Simulation summary

| Crystal | Symmetry | Case | Theory | Remark | Result | measured |
|---|---|---|---|---|---|---|
| cubic Cs4Ta3NbO12 | Im-3m | - | HSE06 | - | density 8.198 g/cm3; mean nearest-neighbour (NN) spacing 2.219 angstrom; a 8.197 angstrom; mean bond length between the Cs site and its 12 nearest neighbours 2.898 angstrom | - |
| cubic LaAlF6 | Fm-3m | uniaxially strained by +1% along [110] | HSE06 | - | density 3.270 g/cm3; mean nearest-neighbour (NN) spacing 1.875 angstrom; distance from fluorine to the closest atom in its first coordination shell 1.809 angstrom; distance from fluorine to the furthest atom in its first coordination sphere 1.811 angstrom; average strain perpendicular to the loading direction -0.405 % | - |
| tetragonal Hf5Ag3 | P4/mmm | - | r2SCAN | - | density 12.57 g/cm3; mean nearest-neighbour (NN) spacing 2.993 angstrom; a 3.162 angstrom; c lattice constant 16.07 angstrom; avg. 1NN shell distance (Ag site) 3.020 angstrom | - |
| orthorhombic ordered In0.5Sc0.5N | Pmc2_1 | - | r2SCAN | - | density 5.193 g/cm3; mean nearest-neighbour (NN) spacing 2.119 angstrom; a 3.555 angstrom; b 6.128 angstrom; c lattice constant 5.514 angstrom; mean bond length between the Sc site and its 4 nearest neighbours 2.108 angstrom | - |
| trigonal Cd6Mg2Se5Te3 | P3m1 | - | r2SCAN | - | density 5.084 g/cm3; mean nearest-neighbour (NN) spacing 2.670 angstrom; a 4.430 angstrom; c lattice constant 28.84 angstrom; mean bond length between the Mg site and its 4 nearest neighbours 2.667 angstrom | - |
| orthorhombic YInTi2O7 | Imma | - | r2SCAN | - | density 5.426 g/cm3; mean nearest-neighbour (NN) spacing 2.000 angstrom; a 7.009 angstrom; b 7.179 angstrom; c lattice constant 10.01 angstrom; mean bond length between the Ti site and its 6 nearest neighbours 1.949 angstrom | - |
| monoclinic InPS | C2/m | - | r2SCAN+D3(BJ) | - | density 3.949 g/cm3; mean nearest-neighbour (NN) spacing 2.443 angstrom; a 11.88 angstrom; b 3.595 angstrom; c lattice constant 7.591 angstrom; lattice angle β of the conventional cell 112.6 ° | - |
| triclinic C26H26F2N2S3 | P-1 | - | rVV10 | - | density 1.350 g/cm3; mean nearest-neighbour (NN) spacing 1.192 angstrom; a 8.534 angstrom; b 12.63 angstrom; c lattice constant 12.84 angstrom; avg. 1NN shell distance (F site) 1.355 angstrom | - |
| rhombohedral AlCl3 | R-3 | - | rev-vdW-DF2 | - | density 2.516 g/cm3; mean nearest-neighbour (NN) spacing 2.332 angstrom; a 5.932 angstrom; c lattice constant 17.33 angstrom; mean bond length between the Al site and its 6 nearest neighbours 2.332 angstrom | AlCl3 (C2/m): density = 2.44 g/cm³ (288 to 298 K) |
| orthorhombic KLaHf2O6 | Amm2 | space group Cm before optimization | r2SCAN | - | density 7.629 g/cm3; mean nearest-neighbour (NN) spacing 2.187 angstrom; a 8.237 angstrom; b 5.768 angstrom; c lattice constant 5.782 angstrom; shortest distance between hafnium and a neighbouring atom 2.031 angstrom | - |
| bct Sn | I4/mmm | - | r2SCAN | - | density 7.264 g/cm3; mean nearest-neighbour (NN) spacing 3.300 angstrom; a 4.011 angstrom; c lattice constant 3.374 angstrom; mean bond length between the Sn site and its 10 nearest neighbours 3.315 angstrom | a = 3.182, c = 5.831 Å (diffraction); Sn (I41/amd): density = 7.287 g/cm³ (298 K) |
| HfTiTa2Si4 | Pmmm | - | r2SCAN | - | density 9.230 g/cm3; mean nearest-neighbour (NN) spacing 2.595 angstrom; a 3.626 angstrom; b 4.618 angstrom; c lattice constant 7.526 angstrom; mean bond length between the Ta site and its 12 nearest neighbours 2.843 angstrom | - |
| monoclinic Li2Ni2TeO6 | C2/m | - | PBEsol | not the ground state | density 5.279 g/cm3; mean nearest-neighbour (NN) spacing 1.996 angstrom; a 5.204 angstrom; b 8.862 angstrom; c lattice constant 5.175 angstrom; lattice angle β of the conventional cell 110.7 ° | - |
| trigonal Mo2ZrSe5Te | P3m1 | - | r2SCAN+rVV10 | - | density 6.530 g/cm3; mean nearest-neighbour (NN) spacing 2.615 angstrom; a 3.533 angstrom; c lattice constant 18.95 angstrom; mean bond length between the Mo site and its 6 nearest neighbours 2.616 angstrom | - |
| hexagonal AlWMo2Co12 | P-6m2 | - | PBEsol | - | density 10.49 g/cm3; mean nearest-neighbour (NN) spacing 2.440 angstrom; a 5.019 angstrom; c lattice constant 8.049 angstrom; mean bond length between the Al site and its 12 nearest neighbours 2.514 angstrom | - |
| TiAgCuAl | F-43m | - | r2SCAN | - | density 6.822 g/cm3; mean nearest-neighbour (NN) spacing 2.690 angstrom; a 6.213 angstrom; mean bond length between the Ti site and its 8 nearest neighbours 2.690 angstrom | - |